{"formula": "LiFePO4", "sg": "Pnma", "case": "+1% biaxial strain in the (001) plane", "xc": "WC", "net magnetic moment μ [μB/atom]": 0.6, "measured": "unstrained LiFePO4 (orthorhombic olivine, Pnma): saturation moment per atom = 0.6286 μB (single crystal, in a saturating field, 5 K, pulsed-field magnetization)"}
{"formula": "MgZn2O3 (magnesium zinc oxide)", "sg": "Cm", "xc": "PBEsol", "atomic volume [Å³/atom]": 12}
{"formula": "PbSiO3", "sg": "Pm-3m", "case": "-0.8% biaxial strain in the (111) plane", "xc": "PBE", "remark": "doubtful", "static dielectric constant κ": 87}
{"formula": "intermetallic AgAl4", "sg": "I4/mmm", "xc": "PBEsol", "electronic DOS in a window of about ±0.2 eV centered on the Fermi energy [states/eV per atom]": 0.326, "direction-averaged Drude plasma frequency [eV]": 9.134, "unscreened plasma energy in the basal plane [eV]": 9.884, "c-axis Drude plasma frequency [eV]": 7.409, "directionally averaged resistivity–mean free path product [10⁻¹⁶ Ω m²]": 7.473, "product of resistivity and electron mean free path in the ab plane [10⁻¹⁶ Ω m²]": 6.509}